First-principles data

We ran optB88-vdW on PbZnSiS4 (R3m) (at 6 GPa) and found that its volume is 20.6 Å³/atom.
When monoclinic ZrSiGe2 (Cm, #8) is calculated with PBE, the volume is 20.3 Å³/atom.
We ran GFN1-xTB (tight binding) on tetragonal ordered In0.5Al0.5P (P-4m2, #115) (-1% [110] uniaxial strain) and found that its volume is 23.7 Å³/atom.
We ran MACE-MPA-0 (machine-learned potential) on hexagonal LaYRu6Sn4 (P6/mmm, #191) and found that its volume is 19.8 Å³/atom.
We ran rev-vdW-DF2 on orthorhombic ReMo3Se8 (Imm2, #44) and found that its volume is 21.0 Å³/atom.
We ran PBE+U on V4PbO8 (C2/m) and found that its volume is 14.6 Å³/atom.
We ran LDA on trigonal Pb3P2As4Cl4 (P3m1, #156) (at p = 4 GPa) and found that its volume is 21.9 Å³/atom.
When cubic CaHfO3 (at p = 6 GPa) is calculated with PBE, the volume is 13.5 Å³/atom.
We ran SevenNet-l3i5 (machine-learned potential) on monoclinic ordered Hf0.5Zr0.5Se2 (P21/m, #11) (-2% [100] uniaxial strain) and found that its volume is 23.2 Å³/atom.
When tetragonal ordered GaP0.25As0.75 (I-42m, #121) is calculated with PBE, the volume is 23.0 Å³/atom.
We ran PET-OMAD-S (machine-learned potential) on orthorhombic ZrMoP2 (Imm2, #44) and found that its volume is 15.9 Å³/atom.
We ran MACE-MPA-0 (machine-learned potential) on anatase-type IrO2 and found that its volume is 12.9 Å³/atom. In experiments on IrO2 (P42/mnm), the volume is 10.68 Å³/atom (diffraction).
We ran rigid-ion Morse (force field) on SnSi2O6 (C2) (-2.25% biaxial strain in the (001) plane) and found that its volume is 14.2 Å³/atom.
When cubic ordered Sr0.5Ca0.5SnO3 (Fm-3m, #225) is calculated with r2SCAN, the volume is 13.2 Å³/atom.
We ran GFN1-xTB (tight binding) on hexagonal ordered W0.5Mo0.5S2 (P-6m2, #187) ((0001) biaxial strain, ε = -1%) (remark: doubtful: it relaxed to a cell whose proportions differ from the given one's by over 8%) and found that its volume is 17.0 Å³/atom.
When rhombohedral SrSc2B2O7 (R32, #155) is calculated with r²SCAN+rVV10, the volume is 16.5 Å³/atom.